DFT results

| compound | symmetry | functional | bulk modulus [GPa] | expt. |
|---|---|---|---|---|
| wurtzite GaP | P63mc | LDA | 90 | GaP (zincblende, F-43m): bulk modulus = 90 GPa (300 K) |
| zinc-blende CdTe | F-43m | rev-vdW-DF2 | 37 | bulk modulus = 42 GPa (zincblende, powder, high-pressure XRD) |